First-principles data

GGA-PBE gives Sr2TiMoO6 in I4/m (-4.5% uniaxial strain along [100]) a c of 8.043 Å, a crystal density of 5.614 g/cm3, a nearest-neighbor distance averaged over all atoms of 2.114 Å, a shortest center-to-vertex distance in the Sr coordination polyhedron of 2.682 Å, a maximum distance from Sr to its first-shell neighbors of 2.930 Å and a mean transverse strain ε_trans of 1.287 %. GGA-PBEsol gives Ba₄ZrTiSn₂O₁₂ in I4/mmm (under biaxial strain of +2% in the (100) plane) a c of 16.72 Å, a crystal density of 6.510 g/cm3, a nearest-neighbor distance averaged over all atoms of 2.212 Å, a shortest center-to-vertex distance in the Ti coordination polyhedron of 2.004 Å, a maximum distance from Ti to its first-shell neighbors of 2.023 Å and an εzz (z normal to the (100) plane) of -1.225 %. GGA-PBE predicts that alpha-yttrium dicarbide (under biaxial strain of +3% in the (100) plane) has a c of 6.377 Å, a crystal density of 4.293 g/cm3, a nearest-neighbor distance averaged over all atoms of 1.717 Å, a shortest center-to-vertex distance in the C coordination polyhedron of 1.308 Å, a maximum distance from C to its first-shell neighbors of 1.308 Å and an εzz (z normal to the (100) plane) of -1.657 %. Measurements on unstrained YC2 (CaC2 type, I4/mmm) find a density of 4.528 g/cm³. Measurements on unstrained YC2 (tetragonal, CaC2 type, I4/mmm) find a = 3.66, c = 6.169 Å. r²SCAN gives Ca₂SnPBr₃ in P4/mmm (uniaxial strain ε = +0.75% along [100]) a c of 5.862 Å, a crystal density of 3.743 g/cm3, a nearest-neighbor distance averaged over all atoms of 2.936 Å, a shortest center-to-vertex distance in the Br coordination polyhedron of 2.931 Å, a maximum distance from Br to its first-shell neighbors of 2.993 Å and a mean transverse strain ε_trans of -0.089 %. GGA-PBEsol gives MoRu in P6̄m2 (uniaxial strain ε = +1% along [112̄0]) a c of 4.394 Å, a crystal density of 11.39 g/cm3, a nearest-neighbor distance averaged over all atoms of 2.709 Å, a shortest center-to-vertex distance in the Mo coordination polyhedron of 2.709 Å, a maximum distance from Mo to its first-shell neighbors of 2.768 Å and a mean transverse strain ε_trans of -0.333 %. r²SCAN gives Ru₂B₃ in P6₃/mmc (under biaxial strain of +1% in the (101̄0) plane) a c of 12.91 Å, a crystal density of 8.210 g/cm3, a nearest-neighbor distance averaged over all atoms of 2.057 Å, a shortest center-to-vertex distance in the B coordination polyhedron of 1.853 Å, a maximum distance from B to its first-shell neighbors of 2.206 Å and an εzz (z normal to the (101̄0) plane) of -0.758 %. When unstrained Ru2B3 (hexagonal, P63/mmc) is measured, a = 2.905, c = 12.812 Å and the density is 8.32 g/cm³ (theoretical density from lattice). GGA-PBE predicts that Sr₂TiSnO₆ in P4/m (under biaxial strain of -0.75% in the (110) plane) has a c of 4.044 Å, a crystal density of 5.643 g/cm3, a nearest-neighbor distance averaged over all atoms of 2.116 Å, a shortest center-to-vertex distance in the Ti coordination polyhedron of 1.953 Å, a maximum distance from Ti to its first-shell neighbors of 2.022 Å and an εzz (z normal to the (110) plane) of 0.492 %. GGA-PBEsol gives Rb₂Ni₃S₄ in Fmmm (uniaxial strain ε = -2.25% along [010]) (remark: doubtful) a c of 13.68 Å. When Rb2Ni3S4 (Fmmm) is measured, a = 9.926, b = 13.649, c = 5.875 Å (powder X-ray diffraction, on the paper's own axes).